Computed values

ordered Cd0.5Zn0.5S [R3m, no. 160], gap: G0W0 | MPB, on r2SCAN with the gap of G0W0@r2SCAN | min. wavelength for anomalous dispersion (negative β2) in a waveguide 724 nm
GaNi4O8 [I-4m2, no. 119] | DFT-r2SCAN | density ρ 5.51 g/cm³ | atomization energy per atom 4.56 eV per atom | density of states at the Fermi level 0.36 per eV per atom
FePrN2 [Cmcm, no. 63], double counting: following, bands: pbesol, kelvin: 600, wavelength: 633 | PBEsol+DMFT at 600 K with a U on the anions (remark: as a metal, which may be false; 4f levels left out) | Eg from paramagnetic DMFT optics 0.0 eV | reflectance at a wavelength of 633 nm from dynamical mean-field theory 30 % | DMFT absorption coefficient at 633 nm 25.6 per μm | DMFT optical spectral weight below 0.5 eV relative to band theory 13 % | fraction of incident solar energy absorbed by the flat metal surface in DMFT 70 % | DMFT luminous transmittance of a 10 nm thick metallic film 53 %
Al13Mg3O2 [P-3m1, no. 164], spin-orbit: if heavy | DFT-r2SCAN | r2SCAN resistivity of a square wire of width 8 nm at room temperature, including any spin-orbit correction 9.9 μΩ·cm
NiNbSrLi2Na3As4 [Pm, no. 6] | r2SCAN+rVV10 | volume per atom 21.5 Å³ per atom
PdHo2BaO5 [Pnma, no. 62] | DFT-r2SCAN (remark: 4f moments left out) | total magnetic moment per atom 0.00 Bohr magnetons per atom
β-HgS [F-43m] | r2SCAN+rVV10 | density ρ 7.54 g/cm³ | atomization energy per atom 2.11 eV per atom | density of states at the Fermi level 0.004 per eV per atom; vs observed: density = 7.73 g/cm³ (cubic, black, 293 K), cohesive energy = 95 kcal/mol (four-coordinate structure)
Ni3CdGaGe [P-6m2] | DFT-r2SCAN | density ρ 8.14 g/cm³ | E_hull (compound itself excluded from the hull) 30 meV/atom | atomization energy per atom 3.86 eV per atom | density of states at the Fermi level 0.61 per eV per atom
U2PbO2 [I4/mmm, no. 139] | DFT-r2SCAN | G 42 GPa | modulus of elasticity 107 GPa
Cu4YSi3 [P4/mmm, no. 123] | DFT-r2SCAN | calculated band gap 0.00 eV
CuCo2 [Immm, no. 71] | DFT-r2SCAN | density ρ 9.16 g/cm³ | E_hull (compound itself excluded from the hull) 119 meV/atom | atomization energy per atom 4.31 eV per atom | density of states at the Fermi level 0.61 per eV per atom
AcAlN2 [P21/c] | DFT-HSE06 | calculated lowest direct bandgap 3.60 eV | calculated fundamental gap including spin–orbit effects 3.57 eV | density ρ 7.53 g/cm³ | E_hull (compound itself excluded from the hull) 53 meV/atom
Hg3Te2I2 [C2, no. 5] | DD-r2SCANH with spin-orbit coupling | calculated band gap 1.71 eV; vs observed: Hg3Te2I2 (monoclinic, C2/c): band gap = 2.1 eV
Bi5Pd3Te [P3m1, no. 156] | linear response in r2SCAN | r2SCAN electron-phonon coupling strength 0.46
tetragonal perovskite SnTiO3 | DFT-r2SCAN (remark: without LO-TO splitting) | ω_max(Γ) 808 cm-1; vs observed: SnTiO3 (R-3): highest zone-centre phonon = 706 cm⁻¹ (powder, 300 K, Raman)
ScBO3 (scandium orthoborate) [R-3c, no. 167] | a learned potential, quasi-harmonic to first order, on a structure that the potential relaxed and DFT didn't | αL (directional avg., 300 K, ML potential) 4.3 ppm/°C | mean linear thermal expansion coefficient from 300 to 1000 K predicted by a machine-learning potential 5.7 ppm/°C | MLIP-predicted mode-averaged Gruneisen parameter at room temperature 0.86 | thermal pressure coefficient αK_T at room temperature (MLIP) 2.22 MPa/K | lattice thermal expansion coefficient (1/a)(da/dT) at room temperature with an ML potential 1.0 ppm/°C | b-axis CTE at room temperature (ML potential) 1.0 ppm/°C; vs observed: ScBO3 (calcite type, R-3c): linear thermal expansion coefficient = 9.72 10⁻⁶/K (along c, 298 K), linear thermal expansion coefficient = 1.24 10⁻⁶/K (in the basal plane, 298 K)
NaHTe [P21/m] | Meep, on r2SCAN+rVV10 with the gap of HSE06 | wire-grid extinction ratio (ER) at λ = 193 nm 34.9 dB | wire-grid polarizer transmittance at 193 nm 27 %
Ba4Mn3O10 [Cmce] | r2SCAN+U | calculated band gap 2.45 eV
MgBa2P2 [Pnma, no. 62] | DFT-r2SCAN | density ρ 3.85 g/cm³ | E_hull (compound itself excluded from the hull) 84 meV/atom | atomization energy per atom 3.64 eV per atom
SnBeCu2Te4 [I-4, no. 82] | r2SCAN+rVV10 | volume per atom 26.6 Å³ per atom
Cu2SrSi [R-3m, no. 166] | DFT-r2SCAN | density ρ 5.16 g/cm³ | E_hull (compound itself excluded from the hull) 6 meV/atom | atomization energy per atom 3.88 eV per atom | density of states at the Fermi level 0.30 per eV per atom
SnZr5Te2 [I4/mcm, no. 140] | r2SCAN+rVV10 | volume per atom 22.0 Å³ per atom
Fe6Si6H [P21], double counting: fixed, bands: r2scan, kelvin: 600 | r2SCAN+DMFT at 600 K with a fixed double counting, paramagnetic, with an assumed rate for phonons | dc resistivity ρ at T = 600 K (DMFT) 485 μΩ·cm
ScSiTe3 [R-3, no. 148], temperature: 300 | Boltzmann equation in r2SCAN+rVV10 (remark: relaxed again to a c axis 8% shorter than its try's) | mean κ_lat at room temperature obtained by solving the phonon Boltzmann equation with r2SCAN force constants 4.71 W m-1 K-1 | minimum over directions of the lattice thermal conductivity κl at room temperature from r2SCAN Boltzmann transport 1.13 W m-1 K-1 | ratio of maximum to minimum directional lattice thermal conductivity at room temperature from the Boltzmann transport equation with the r2SCAN functional 5.76 | ⟨Γ/ω⟩ (phonon BTE, r2SCAN, 300 K) 1.05 % | fraction of the phonon thermal conductivity carried by interband tunneling at room temperature (r2SCAN BTE) 1.68 %
Hg2ZnTe3 [Cc] | DFT-r2SCAN | volume per atom 32.9 Å³ per atom
ilmenite magnesium metastannate | DFT-r2SCAN | formation energy from the elements -2.31 eV per atom
Ti2SnO6 [P-31m], (11-22) surface | DFT-r2SCAN | surface energy γ 1.16 J/m^2
K2Cd17 [R-3m] | DFT-PBEsol | formation energy from the elements -0.05 eV per atom
ordered Hf0.5Ti1.5NbMo [R3m, no. 160] | DFT-r2SCAN | total magnetic moment per atom 0.00 Bohr magnetons per atom
Ga2Al2C3 [R-3m] | G0W0@r2SCAN, with spin-orbit coupling where it matters, averaged at 300 K, over all directions | mean G₀W₀ electron effective mass 0.32 m_e
TcCuO4 [I-4, no. 82] | r2SCAN+U | calculated band gap 1.53 eV
AlKSb4 [Pnma, no. 62], temperature: 600, bands: hse06, carriers: electrons, doping: 19 | strained cells' levels (r2SCAN, without spin-orbit coupling) | deformation potential constant E1 for electrons 3.9 eV